Simulation summary

1. Rh3SbTe5 (space group Cm): r2SCAN+rVV10 density 8.35 g/cm³, energy above competing phases 19 meV/atom, cohesive energy 4.13 eV/atom, states at Fermi level 0.31 per eV per atom
2. TiInF4 (space group Pnma): r2SCAN+U energy of formation -3.07 eV/atom
3. Ge3Si (space group Pmma): r2SCAN meta-GGA density 4.62 g/cm³, energy above competing phases 7 meV/atom, cohesive energy 4.07 eV/atom
4. NiCoScF7 (space group P21/c): r2SCAN+U density 4.02 g/cm³, energy above competing phases 20 meV/atom
5. Fe2SiO4 (space group I-42d): r2SCAN meta-GGA shear modulus 20 GPa, Young's modulus 58 GPa; vs lab value: Fe2SiO4 (Pnma): shear modulus = 51 GPa (300 K), Young's modulus = 141 GPa (296 K, from the bulk modulus and Poisson's ratio measured by Chung)
6. TcMg6O8 (space group Fm-3m): r2SCAN meta-GGA net moment 0.00 μB/atom
7. RhCoGe (space group Pnma): DFT (PBEsol) shear modulus 72 GPa, Young's modulus 195 GPa
8. BeCO3 (space group R-3c): r2SCAN meta-GGA energy of formation -1.78 eV/atom; vs lab value: BeCO3 (phase not stated): formation enthalpy = -245 kcal/mol (298.15 K)